DFT results

According to DFT (PBEsol), Pb2SnHfS6 (Amm2) (on the lattice of Pb2SnTiS6) has a computed smallest valence-to-conduction band gap at the same k-point of 1.734 eV.

Experimentally, CsLiMoO4 (F-43m) has an optical gap of 4.2 eV (single crystal, optical absorption edge). At the PBE+U level, CsLiMoO4 (F-43m) shows a computed smallest valence-to-conduction band gap at the same k-point of 4.599 eV.

According to PBE0, monoclinic GaScB2N4 (Cm) has a computed smallest valence-to-conduction band gap at the same k-point of 4.240 eV.

Experiment gives MgSiN2 (Pna21) a smallest direct gap of 6.35 eV (film, optical transmittance). At the HSEsol level, MgSiN2 (P3m1) shows a computed smallest valence-to-conduction band gap at the same k-point of 2.687 eV.

According to PBE0@PBE, trigonal SnMgSeTe (P3m1) has a computed smallest valence-to-conduction band gap at the same k-point of 1.474 eV.

At the HSE03 level, YLu3Ni4Sb4 (P-43m) (at 6 GPa) shows a computed smallest valence-to-conduction band gap at the same k-point of 0.285 eV.

According to SCAN, AsCuS2 (P3m1) has a computed smallest valence-to-conduction band gap at the same k-point of 1.008 eV.

According to PBE0@PBE, monoclinic zirconium molybdenum oxide (ZrMoO5) (Pm) has a computed smallest valence-to-conduction band gap at the same k-point of 3.406 eV.